When orthorhombic HfSeO$_{5}$ [Pnma, no. 62] is calculated with GGA-PBEsol (remark: doubtful: it includes the strain energy of another functional's geometry), the enthalpy of formation is -1.9 eV atom⁻¹.
When B1 CsF is calculated with SevenNet-0 (machine-learned potential), the cell volume per atom is 29 Å3/atom. In experiments on CsF (Fm-3m), the volume is 27.11 Å³/atom (diffraction).
We ran GGA-PBE on orthorhombic GePb$_{3}$C$_{3}$Sn [Pmm2, no. 25] and found that its density of states within about 0.2 eV of the Fermi energy is 0.166 states/eV per atom.
We ran MACE-MPA-0+D3(BJ) (machine-learned potential) on rhombohedral In$_{3}$GaSe$_{2}$S$_{2}$ [R3m, no. 160] and found that its wavenumber of the lowest-lying optical phonon at the Brillouin zone centre (negative if imaginary) is 20.66 1/cm.
When cristobalite-type BPO$_{4}$ is calculated with PBE+D3(BJ), the elastic constant C$_{33}$ is 174.8 GPa, the elastic constant C$_{44}$ is 77.43 GPa, the Voigt-Reuss-Hill Poisson ratio ν$_{VRH}$ is 0.135, the polycrystalline longitudinal sound velocity is 7.439 km/s, the polycrystalline transverse sound velocity is 4.830 km/s and the Debye temperature from elastic wave velocities is 720.5 K.
We ran GGA-PBE on InGa4AlN6 [Cm] and found that its cell volume per atom is 12 Å3/atom.
When Sr2Ca2As2O [Cmm2] (+1% biaxial strain in the (100) plane) is calculated with PET-OMAD-S (machine-learned potential), the cell volume per atom is 25 Å3/atom.
We ran r²SCAN on orthorhombic InFeNP [Pmm2, no. 25] (ε$_{biax}$ = +3% in the (001) plane) and found that its density of states within about 0.2 eV of the Fermi energy is 0.571 states/eV per atom and its mean Fermi speed is 3.683 10⁵ m/s.
When tetragonal LaYAl$_{2}$O$_{6}$ [P4/mmm, no. 123] is calculated with GGA-PBEsol (remark: doubtful: it includes the strain energy of another functional's geometry), the enthalpy of formation is -3.3 eV atom⁻¹.
We ran PET-MAD-S 1.6 (machine-learned potential) on Zr2Ti4NbN7 [R-3m] and found that its cell volume per atom is 10 Å3/atom.
When monoclinic AlTaO$_{4}$ [C2/m, no. 12] (under +1.5% shear between [010] and [001]) is calculated with SevenNet-l3i5+D3(BJ) (machine-learned potential), the energy relative to the unstrained structure is 0.538 meV/atom and the shear stress is 0.963 GPa.
When trigonal Ta$_{3}$WC$_{2}$ [P3m1, no. 156] is calculated with GGA-PBEsol, the cell volume per atom is 13 Å3/atom.